B2Cu2O5 in P-1, #2 | r2SCAN+U+rVV10 | G-modulus 46 GPa | Young's modulus (Y) 122 GPa
ErNiSn in P6_3mc, #186 | r²SCAN | G-modulus 46 GPa | Young's modulus (Y) 119 GPa
ordered Hf1.5Zr1.5W2N3S4Br2F in R3, #146 | r²SCAN | G-modulus 20 GPa | Young's modulus (Y) 50 GPa
B8EuF32Mg3 in C2/m, #12 | r2SCAN+rVV10 | G-modulus 20 GPa | Young's modulus (Y) 49 GPa
B3LiTa in R-3m, #166 | r2SCAN+rVV10 | G-modulus 66 GPa | Young's modulus (Y) 159 GPa
Au2C2NTi4 in P-3m1, #164 | r²SCAN | G-modulus 89 GPa | Young's modulus (Y) 232 GPa
monoclinic AlGaO3 in C2/m, #12 | r²SCAN | G-modulus 96 GPa | Young's modulus (Y) 246 GPa
tetragonal lithium manganese dioxide | r2SCAN+U | G-modulus 72 GPa | Young's modulus (Y) 179 GPa
B2Co2Si in Immm, #71 | r²SCAN | G-modulus 111 GPa | Young's modulus (Y) 288 GPa
Ni2PtTe2 in P2_1/m, #11 | r²SCAN | G-modulus 32 GPa | Young's modulus (Y) 83 GPa
O32Sc11W5 in P2, #3 | r2SCAN+U | G-modulus 74 GPa | Young's modulus (Y) 197 GPa
La2Pd4Zn3 in Cmce, #64 | r²SCAN | G-modulus 30 GPa | Young's modulus (Y) 82 GPa
S4Sc8Se3 in C2/m, #12 | r²SCAN | G-modulus 47 GPa | Young's modulus (Y) 119 GPa
AlB2Fe2 in I4_1/amd, #141 | r²SCAN | G-modulus 156 GPa | Young's modulus (Y) 382 GPa; vs measured: AlB2Fe2 (Cmmm): shear modulus 107.7 GPa (298 K, mechanical resonance), Young's modulus 264.5 GPa (298 K, mechanical resonance)
NiO7P2Sr in P2_1/c, #14 | r2SCAN+U | G-modulus 43 GPa | Young's modulus (Y) 108 GPa
MgBeF4 in I41/amd | r²SCAN | G-modulus 48 GPa | Young's modulus (Y) 127 GPa
B32LiP32 in P-43m, #215 | r2SCAN+rVV10 | G-modulus 147 GPa | Young's modulus (Y) 342 GPa
Au3C4PtTa2Ti4 in R-3m, #166 | r²SCAN | G-modulus 84 GPa | Young's modulus (Y) 221 GPa
LaYGe2O7 in Imma | r²SCAN | G-modulus 106 GPa | Young's modulus (Y) 271 GPa
CaF3Na3O in Pm-3m, #221 | r²SCAN | G-modulus 42 GPa | Young's modulus (Y) 106 GPa
magnesium monoxide (MgO) in P6_3/mmc, #194 | r²SCAN | G-modulus 123 GPa | Young's modulus (Y) 296 GPa; vs measured: MgO (cubic, Fm-3m): Young's modulus 320 GPa; MgO (periclase, Fm-3m): shear modulus 131 GPa (298 K, VRH aggregate from single-crystal moduli)
Th6RuSb2 in P-62m | r²SCAN | G-modulus 41 GPa | Young's modulus (Y) 106 GPa
FeGaSiO5 in Pnma | r²SCAN | G-modulus 66 GPa | Young's modulus (Y) 172 GPa
NbTeSeI2 in P1 | r2SCAN+D4 | G-modulus 11 GPa | Young's modulus (Y) 29 GPa
YB3O6 in Ibam | r²SCAN | G-modulus 64 GPa | Young's modulus (Y) 169 GPa
BeCa2O6W in Fm-3m, #225 | r²SCAN | G-modulus 66.2 GPa | Young's modulus (Y) 176 GPa
Rb2GdScO4 in P-31m | r2SCAN+rVV10 | G-modulus 54 GPa | Young's modulus (Y) 137 GPa
F20H7LiN4Sc8 in P1, #1 | r²SCAN | G-modulus 28 GPa | Young's modulus (Y) 63 GPa
B4HfY in P6/mmm, #191 | r²SCAN | G-modulus 209 GPa | Young's modulus (Y) 468 GPa
tantalum heminitride (Ta2N) in P-3m1, #164 | r²SCAN | G-modulus 119 GPa | Young's modulus (Y) 315 GPa; vs measured: Ta2N (P63/mmc): Young's modulus 350 GPa (as-sputtered, less dense than annealed film, on sapphire, nanoindentation)
GaMg2N4P in Pmn2_1, #31 | r2SCAN+rVV10 | G-modulus 89 GPa | Young's modulus (Y) 229 GPa
Cd2GaN4Ta in I-42m, #121 | r²SCAN | G-modulus 53 GPa | Young's modulus (Y) 143 GPa